Crystal  Space group  Case  observed  Functional  Result
Sr₂ZnAl  #38  -  -  r²SCAN, from the optical spectrum  ħω_p (Drude) 3.31 eV
K₂W(O₂)₄  #167  -  volume = 14.92 Å³/atom (diffraction)  r²SCANh  volume per atom 14.9 Å3/atom
Tl₂BeGeTe₄  #121  -  -  HSE06 hybrid DFT  calculated minimum direct energy gap 0.79 eV; calculated band gap including spin-orbit coupling 0.58 eV
Fe₇Co  #166  -  -  r²SCAN, with independent particles  extinction coefficient k of the film at 193 nm 1.61; film refractive index at 193 nm 0.82
yttrium francisite (YCu₃O₂(SeO₃)₂Cl)  -  -  -  r²SCAN+U  density 4.78 g/cm³; energy above the lowest-energy combination of other phases -20 meV atom⁻¹
Sr₆Y₂Al₄O₁₅  #5  -  -  r2SCAN meta-GGA  volume per atom 14.4 Å3/atom
MgIn₂Te₄  #82  temperature: 500, grain: 20  -  Boltzmann equation in r²SCAN  orientation-averaged phonon thermal conductivity at 500 K from r²SCAN Boltzmann transport calculations 1.73 W/(m K); worst-direction phonon thermal conductivity kph at 500 K (Boltzmann transport, r2SCAN) 1.58 W/(m K); ratio of maximum to minimum directional lattice thermal conductivity at 500 K from the Boltzmann transport equation with the r2SCAN functional 1.30; mean relative phonon linewidth at 500 K (BTE, r2SCAN) 2.14 %; off-diagonal share of the lattice thermal conductivity at 500 K from r2SCAN Boltzmann transport 3.01 %; average lattice thermal conductivity at 500 K for a grain size of 20 nm (BTE, r2SCAN) 0.667 W/(m K)
(112̄0) Cd₂Ti₃O₈ surface  #186  -  -  r2SCAN meta-GGA  VBM depth below vacuum 7.07 eV
Zr₅GeSb₃  #193  -  -  DFT (PBEsol)  density 8.03 g/cm³; energy above the lowest-energy combination of other phases -34 meV atom⁻¹; N(EF) 0.49 per eV per atom
Sc2Pt3Ga5  Cmc21  -  -  isotropic Eliashberg theory in r²SCAN  isotropic Eliashberg Tc (r2SCAN) 1.3 K
chalcopyrite CuGaTe₂  -  -  thermal conductivity = 8 W/(m K) (polycrystal, 295 K, laser flash with Dulong-Petit heat capacity)  Boltzmann equation in r²SCAN+rVV10  ratio of maximum to minimum directional lattice thermal conductivity at 300 K from the Boltzmann transport equation with the r2SCAN functional 1.00; worst-direction phonon thermal conductivity kph at 300 K (Boltzmann transport, r2SCAN) 13.14 W/(m K); average frequency-normalised phonon broadening at 300 K from r2SCAN including dispersion interactions 1.0 %; orientation-averaged phonon thermal conductivity at 300 K from r²SCAN Boltzmann transport calculations 13.15 W/(m K)
Mg₂CdTeS₂  #36  -  -  r²SCAN+rVV10  r2SCAN phonon thermal conductivity in the a direction at 300 K from Boltzmann transport theory 5.18 W/(m K); lattice thermal conductivity along the b axis at 300 K (BTE, r2SCAN) 5.32 W/(m K); c-axis phonon thermal conductivity κph at T = 300 K (Boltzmann transport equation, r²SCAN meta-GGA) 6.62 W/(m K); phonon mean free path at which the normalized cumulative κL reaches 0.5 (BTE with r2SCAN, T = 300 K) 142.1 nm; isotope-pure κph at T = 300 K, averaged over directions (BTE, r2SCAN) 5.84 W/(m K); fractional four-phonon contribution to the inverse lifetime of heat-carrying phonons at 300 K from Boltzmann transport theory at the r2SCAN level 14.7 %
(202̄5) LaPd₃H₆ surface  #146  -  -  r²SCAN+rVV10  surface formation energy 0.90 J/m^2
chalcopyrite ZnGeSb₂  #122  -  -  r²SCAN+rVV10  r2SCAN phonon thermal conductivity in the a direction at 300 K from Boltzmann transport theory 16.96 W/(m K); lattice thermal conductivity along the b axis at 300 K (BTE, r2SCAN) 16.96 W/(m K); c-axis phonon thermal conductivity κph at T = 300 K (Boltzmann transport equation, r²SCAN meta-GGA) 16.27 W/(m K); phonon mean free path at which the normalized cumulative κL reaches 0.5 (BTE with r2SCAN, T = 300 K) 234.4 nm; isotope-pure κph at T = 300 K, averaged over directions (BTE, r2SCAN) 17.15 W/(m K); fractional four-phonon contribution to the inverse lifetime of heat-carrying phonons at 300 K from Boltzmann transport theory at the r2SCAN level 14.3 %
Y₃MgAl  #63  -  -  r2SCAN meta-GGA  formation energy from the elements -0.24 eV/atom
BaCuScTe3  Cmcm  -  -  Boltzmann equation in r²SCAN+rVV10  off-diagonal share of the lattice thermal conductivity at 300 K from r2SCAN Boltzmann transport 7.33 %; ratio of maximum to minimum directional lattice thermal conductivity at 300 K from the Boltzmann transport equation with the r2SCAN functional 2.40; worst-direction phonon thermal conductivity kph at 300 K (Boltzmann transport, r2SCAN) 1.21 W/(m K); mean relative phonon linewidth at 300 K (BTE, r2SCAN) 2.67 %; orientation-averaged phonon thermal conductivity at 300 K from r²SCAN Boltzmann transport calculations 1.93 W/(m K)